Simulation summary

Q: What does DFT-PBEsol give for MgP2O6 (space group P42/mnm)?
A: The lowest optical phonon frequency at Γ (imaginary shown as negative) is 125.0 1/cm, the mean high-frequency relative permittivity is 3.738, the mean long-wavelength refractive index is 1.933 and the birefringence (n_e − n_o) is 0.047.
In experiments on MgP2O6 (amorphous), the refractive index is 1.4974 (at 546.1 nm).

Task: estimate the DFT-PBEsol result for Ge5SiN8 (space group Pm, No. 6) (-3.6% biaxial strain in the (001) plane).
Answer: unit-cell edge length a 7.686 Å, lattice parameter b 2.944 Å, c-axis length 8.088 Å, calculated density 5.181 g/cm3, average nearest-neighbor distance ⟨d_NN⟩ 1.783 Å and minimum first-shell coordination distance d_min of N 1.735 Å

Q: What does DFT-PBE give for PtPd3Si4 (space group P4mm, No. 99)?
A: The volume is 14.6 Å3/atom.

Q: What does DFT-r2SCAN give for Zr7NiSi8 (space group Pm)?
A: The average distance from the Zr site to its 7 nearest neighbors is 2.787 Å.

Task: estimate the PET-MAD-S 1.6 (machine-learned potential) result for Pb5S2Se2Te (space group I4mm, No. 107).
Answer: lowest optical phonon frequency at Γ (imaginary shown as negative) -57.14 1/cm

Task: estimate the PBE+D3 result for Te-I.
Answer: volume 32.9 Å3/atom
Measurements on Te (P3121) find a volume of 33.94 Å³/atom (diffraction).

Q: What does PW91 give for TaNb2CN2 (space group P-6m2, No. 187)?
A: The mean density of states in a window of roughly ±0.2 eV centred on E_F is 0.395 states/eV per atom.

Q: What does DFT-PBEsol give for AuFeTe2 (space group Cm, No. 8)?
A: The volume is 26.9 Å3/atom.

Task: estimate the r2SCAN+D3(BJ) result for BN (space group F-43m, No. 216) (at 4.5 GPa).
Answer: volume 5.8 Å3/atom
Measurements on BN (F-43m) at ambient pressure find a volume of 5.91 Å³/atom (diffraction).

Q: What does GW (G₀W₀@PBE) give for Nb2SnO6 (space group P-3m1)?
A: The calculated band gap is 1.97 eV.
Experimentally, Nb2SnO6 (C2/c) has a band gap of 2.4 eV.

Q: What does AM05 give for FeTaO4 (space group P21/c)?
A: The net magnetic moment μ is 0.00 μB per atom.

Task: estimate the DFT-r2SCAN result for In3GaAl2N6 (space group P3m1, No. 156).
Answer: calculated E_g^dir 0.581 eV